{"formula": "hexagonal graphite (C)", "case": "-1% uniaxial strain along [1-100]", "xc": "vdW-DF3-opt1", "volume [Å^3/atom]": 8.6, "measured": "unstrained C (P63/mmc): volume 8.82 Å³/atom (diffraction)"}
{"formula": "Rb4HCl3", "sg": "Cmmm", "case": "at 4 GPa", "xc": "r2SCAN meta-GGA", "lowest optical-branch frequency at the BZ center (negative for an imaginary mode) [cm-1]": 23.98, "average high-frequency dielectric constant": 2.498, "isotropically averaged refractive index n(λ → ∞)": 1.581}
{"formula": "RbScC2S6", "sg": "R-3", "xc": "MACE-MPA-0 (machine-learned potential)", "remark": "doubtful: it relaxed to a cell whose proportions differ from the given one's by over 8%", "compression modulus [GPa]": 27}
{"formula": "Sn3Ge3S4Te2", "sg": "Cm", "xc": "DFT-LDA", "remark": "doubtful: it includes the strain energy of another functional's geometry", "enthalpy of formation [eV per atom]": -0.32}